DFT results

Within DFT-r2SCAN, substitutional As on the Te site (site 2 of 2) in InTe in R3m, no. 160 (substituted fraction x = 1/14) is found to have a theoretical widest gap near the Fermi level of 0.483 eV and a theoretical gap between filled and empty levels of 0.000 eV. Measurements on undoped InTe (tetragonal TlSe-type, I4/mcm) find a band gap of 0.4 eV (77 K, scanning tunnelling spectroscopy).

A 2D sheet of α-O$_{2}$Pt in P$\bar{3}$m1, no. 164 (4-layer) was studied in vdW-DF-C09, where its hole mass (harmonic mean over directions) equals 1.772 m_e.